DFT results

Crystal  Symmetry  Functional  Volume [Å³/atom]  experiment
KNa2LiBe2F8  P-3  r2SCAN  11.1  -
Cl5GaTl4  I4  PBE  33.9  -
Tl2AgBSe4  P-1  r2SCAN+rVV10  24.9  -
Li2Mn2O5  C2  r2SCAN+U  9.2  -
FeN  P4_2/mmc  r2SCAN  10.3  FeN (F-43m): volume = 9.99 Å³/atom (diffraction)
Cs4PtI2  Pbam  PBE  57.5  -
TlLaOSe  R-3m  r2SCAN  25.6  -
CaCrF4  I4/mcm  r2SCAN+U  13.0  -
Bi4La3Pd3  I-43d  PBE  27.0  -
Mg2O4Ti  Imma  HSE06  10.7  -
FeINaO6  P312  r2SCAN  12.3  -
AlLa2LuO6  C2/m  HSE06  12.7  -
CdMnTe2  I-42d  r2SCAN+rVV10  32.6  -
Mn4Ni4PtSn  R-3m  r2SCAN  13.5  -
Cl2CrO2  Fdd2  PBE  31.3  -
Fe3O6V  R32  r2SCAN+U  10.2  -
As3AuMo3Rb2  P2_1/m  r2SCAN+rVV10  25.0  -
Nb2SnB2  P-6m2  PBE  13.7  -
Ba2CrO6Os  Fm-3m  r2SCAN  12.7  -
MgZn3Se4  I-42m  r2SCAN  23.6  -
Be4FeMn2Ni  P4/mmm  r2SCAN  9.6  -
Co3O4  I-4  r2SCAN+U+rVV10  13.0  Co3O4 (Fd-3m): volume = 9.37 Å³/atom (diffraction)
AsB2Hf3Ir3  P-6  r2SCAN  14.3  -
C13Mo2W11  P-6m2  r2SCAN  10.4  -
Rb4BiBr3  P3121  r2SCAN+rVV10  36.6  -
AsCoLi  P4/nmm  r2SCAN  14.3  -
FeINa2O6  R-3  r2SCAN  11.0  -
BCuS2  P2_1/c  r2SCAN  14.8  -
Tm4SiN3  P63/mmc  r2SCAN  15.7  -
elpasolite Cl6Cs2KSc  Fm-3m  r2SCAN+rVV10  31.5  -
F6Li2MgSr  P1  HSE06  12.9  -
CdCsN3O6  R3  HSE06  15.2  volume = 14.77 Å³/atom (diffraction)